PW91 gives cubic gallium phosphide(110) surface (slab thickness = 5.8 Å) a valence band maximum below the vacuum level of 5.5 eV. When the (110) surface of GaP (F-43m) is measured, the ionisation energy is 5.98 eV (single crystal, (110) face, 1x1 surface).

rev-vdW-DF2 predicts that a freestanding sheet of ordered In0.5Ga0.5S (R3m, no. 160) (thickness 1 layer) (remark: doubtful) has a valence band maximum below the vacuum level of 6.7 eV.

PBEsol predicts that N_O in Zr4Pd2O (Fd-3m, no. 227) (1-in-4 replacement) has an energy of substitution of 1.3 eV.

PBEsol gives Sr2MgH6(10-10) surface (P-3m1, no. 164) (slab thickness = 18.7 Å) a valence band maximum below the vacuum level of 2.8 eV.

PBE gives ordered In0.75Ga0.25Sb (P-43m, no. 215) a heat of formation of -0.1 eV atom⁻¹.

r2SCAN predicts that Pb5SeTe4 (I4/mmm) has a unit-cell parameter a of 4.578 Å and a unit-cell edge length c of 32.31 Å.

LDA gives zinc-blende indium antimonide a mean atomic volume of 34 Å³ per atom. Measurements on it find a volume of 34.12 Å³/atom (diffraction).

BLYP predicts that Ti4C3N (R-3m) has a near-Fermi-level density of states (DOS, window half-width ≈ 0.4 eV) of 0.218 states/eV per atom.

GLLB-SC gives the (010) surface plane of tantala (Ta2O5) (Cmmm, no. 65) (slab thickness = 6.5 Å) a computed lowest direct bandgap of 4.969 eV. In the lab, bulk Ta2O5 (Amm2) shows a band gap of 4.0 eV (powder, diffuse reflectance).

PBE predicts that titanium dioxide (TiO2) (Pnma, no. 62) has a unit-cell parameter a of 5.983 Å, a cell length b of 3.775 Å, a unit-cell edge length c of 9.063 Å, a density of 2.591 g/cc, an average nearest-neighbor distance of 1.844 Å and a minimum interatomic distance of 1.787 Å. Experiment gives TiO2 (rutile, P42/mnm) a density of 4.2 g/cm³ (specific gravity).

r2SCAN gives Sb_Ge in ordered TiSi0.75Ge0.25 (Fmmm, no. 69) (1-in-4 replacement) a unit-cell parameter a of 7.278 Å, a cell length b of 7.563 Å, a unit-cell edge length c of 8.838 Å, a mean distance between the dopant and its 12 nearest neighbours of 2.876 Å and a relative change in volume per atom of 2.693 %.

PBE gives Ge_Sn× in ordered Sn1.5Ge1.5N4 (R-3m, no. 166) (28-atom simulation cell) a computed largest energy gap near the Fermi level of 0.517 eV and a computed highest occupied to lowest unoccupied eigenvalue gap of 0.517 eV.

rev-vdW-DF2 predicts that a freestanding sheet of orthorhombic germanium monosulfide (2L) has a valence band maximum below the vacuum level of 5.1 eV. As measured, GeS (orthorhombic (GeS-type, Pnma)) has an ionisation energy of 5.7 eV (photoemission).

PBEsol predicts that Na_Hf (site 3 of 4) in Hf4ZrTi2IrSi8 (Pm, no. 6) (x_Na = 12.5%) has a near-Fermi-level density of states (DOS, window half-width ≈ 0.4 eV) of 0.409 states/eV per atom.

SCAN gives Va_Zr× in ordered Hf0.5Zr0.5O2 (P-4m2, no. 115) (24-atom simulation cell) a total magnetization of the cell of 4 μ_B and a maximum spin magnetic moment on a single atom of 0.665 μ_B.

PBE predicts that a neutral Mo-on-S antisite (3-fold site) in MoS3 (Imma) (32-atom cell) has a near-Fermi-level density of states (DOS, window half-width ≈ 0.4 eV) of 0.562 states/eV per atom.